Simulation summary

Crystal	Space group	Case	Method	Remark	Result	experiment
indium gallium selenide (InGa$_{2}$Se$_{3}$)	Cm, No. 8	isolated sheet, 2 layers	DFT (LDA)	doubtful	E$_{vac}$ − E$_{VBM}$ 5.62 eV	-
titanium niobium oxide (TiNbO$_{4}$)	Cmmm, No. 65	(100) facet, 9.9 Å film	DFT-PBE	doubtful: it includes the strain energy of another functional's geometry	surface formation energy 0.73 J/m^2	-
(001)-oriented silicon-I surface	-	13.7 Å film, hydrogen-capped	WC	doubtful: it includes the strain energy of another functional's geometry	γ (relative to bulk and molecular H$_{2}$) 0.479 J/m^2	-
MnP-type PdSi	Pnma	(001) surface, 12.2 Å film	DFT (LDA)	doubtful: it includes the strain energy of another functional's geometry	surface formation energy 1.89 J/m^2	-
sodium tin phosphide (NaSnP)	P6$_{3}$mc, No. 186	(11$\bar{2}$0) facet, 9.8 Å film	PBE0@PBE	-	calculated band gap 1.22 eV	bulk NaSnP (P63mc): band gap = 0.95 eV (powder, diffuse reflectance)
Mo$_{3}$S$_{4}$SeTe	Cm, No. 8	isolated sheet, 3 layers	r2SCAN+D3(BJ)	-	direction-averaged hole mass m$_{h}$ (harmonic mean) 1.404 mₑ	-
GeSi$_{2}$N$_{4}$	Pm, No. 6	neutral Vac$_{Ge}$ defect (site 1 of 2), 28-atom cell	DFT-PBE	-	calculated largest gap near E$_{F}$ 2.657 eV; calculated occupied-unoccupied gap 0.000 eV	-
c-sodium thioantimonate	-	-	PBE0	-	calculated band gap 3.73 eV	-
LaIr2Si2	I4/mmm	(100) surface, 6.2 Å film	DFT-PBE	-	surface formation energy 1.74 J/m^2	-
PbFCl-type SrFCl	-	-	TPSS	-	calculated largest gap near E$_{F}$ 6.196 eV; calculated occupied-unoccupied gap 6.196 eV	-
Ni-Ti-Al compound Ni$_{2}$TiAl	Fm$\bar{3}$m, No. 225	neutral Vac$_{Al}$ defect, 32-atom cell	DFT-PBEsol	-	near-Fermi-level density of states (DOS, window half-width ≈ 0.4 eV) 0.787 states/eV per atom	-
Hf3ZrO8	Pmm2	neutral Hf vacancy (site 1 of 2), 24-atom cell, from the pure elements	DFT-PBEsol	-	defect formation enthalpy ΔH$_{f}$ 17.09 eV	-
(10$\bar{1}$0)-oriented wurtzite boron phosphide surface	-	5.5 Å film	DFT-PBEsol	-	surface formation energy 1.63 J/m^2	-
gallium phosphide	-	film with its surfaces parallel to the (11$\bar{2}$0) planes, about 8 Å thick	PBE+D3	-	calculated band gap 1.82 eV	-
Tl-In-Bi compound TlInBi$_{2}$	Pmma, No. 51	Mg$_{In}$ defect, 25% Mg	DFT-PBE	-	near-Fermi-level density of states (DOS, window half-width ≈ 0.4 eV) 0.487 states/eV per atom	-
Pd-Zn-Al compound PdZnAl$_{4}$	I422, No. 97	Ga$_{Zn}$ defect, 1 in 4	DFT-PBE	-	near-Fermi-level density of states (DOS, window half-width ≈ 0.4 eV) 0.334 states/eV per atom	-
Al2AsP	P-4m2	-	DFT-PBEsol	-	calculated largest gap near E$_{F}$ 1.151 eV; calculated occupied-unoccupied gap 1.151 eV	-
ordered Si$_{1.5}$Sn$_{0.5}$C	P321, No. 150	-	HSE06@PBE	-	calculated band gap 1.52 eV	-
Hf2SSeTe2	Cm	V_{Se}× defect (site 1 of 2), 24-atom cell	PBE+D3(BJ)	-	mean outward relaxation of the nearest neighbours around the defect -0.007 Å; maximum host-atom displacement Δr$_{max}$ 0.056 Å	-
Zn4SeTe3	Amm2	Ga substituting for Zn (next to 1 Se and 3 Te), 12.5% Ga	DFT-PBEsol	-	cell parameter a 4.239 Å; unit-cell edge length b 8.530 Å; unit-cell edge length c 12.01 Å; doped-site bond distance d$_{avg}$, averaged over the 4 nearest neighbours 2.672 Å; relative variation of the volume per atom 2.244 %	-
β-germanium nitride	P6$_{3}$/m, No. 176	neutral Vac$_{Ge}$ defect, 28-atom cell	DFT-PBEsol	-	mean outward relaxation of the nearest neighbours around the defect 0.021 Å; maximum host-atom displacement Δr$_{max}$ 0.237 Å	-
(100)-oriented Sc$_{2}$Se$_{2}$Te surface	I$\bar{4}$m2, No. 119	8.2 Å film	DFT-PBEsol	-	EA 5.15 eV	-
LiP5	Pna21	-	PET-OMAD-S (machine-learned potential)	-	mean atomic volume 18.2 Å^3/atom	volume = 18.74 Å³/atom (diffraction)
ordered In$_{0.4}$Al$_{0.6}$As	C2, No. 5	-	DFT-PBEsol	doubtful	cell parameter a 13.03 Å	-
rock-salt SrTe	Fm-3m	I substituting for Te, 1 in 16	DFT-PBEsol	doubtful: it includes the strain energy of another functional's geometry	substitution energy E$_{sub}$ 0.36 eV	-
Zn$_{4}$Cd$_{4}$SbSe$_{5}$Te$_{2}$	P1, No. 1	close pair	DFT (LDA)	-	calculated largest gap near E$_{F}$ 0.515 eV; calculated occupied-unoccupied gap 0.515 eV	-
ZnSnTe2	P4/mmm	-	DFT-PBEsol	doubtful	near-Fermi-level density of states (DOS, window half-width ≈ 0.4 eV) 0.291 states/eV per atom	-
RhCo	P-6m2	-	PET-OMat-S (machine-learned potential)	-	formation energy 0.04 eV per atom	-
(110)-oriented B2 cobalt aluminide surface	-	6.0 Å film	DFT-PBEsol	-	near-Fermi-level density of states (DOS, window half-width ≈ 0.2 eV) 0.892 states/eV per atom	-
barium bismuth lead oxide (Ba$_{2}$BiPbO$_{6}$)	C2/m, No. 12	-	revPBE	doubtful: it includes the strain energy of another functional's geometry	formation energy referenced to the C2/m phases of BaBiO$_{3}$ and BaPbO$_{3}$ -5.321 meV atom⁻¹	-
(11$\bar{2}$0)-oriented ordered PbS$_{0.6}$Se$_{0.4}$ surface	R$\bar{3}$m, No. 166	4.2 Å film	DFT-PBEsol	-	mean nearest-neighbour distance 2.732 Å; slab thickness d between the centres of the outermost atoms 2.069 Å; minimum distance between any two atoms 2.694 Å	-
InAl2PAs2	Imm2	(100) surface, 8.2 Å film	DFT-PBE	-	E$_{vac}$ − E$_{VBM}$ 5.31 eV	-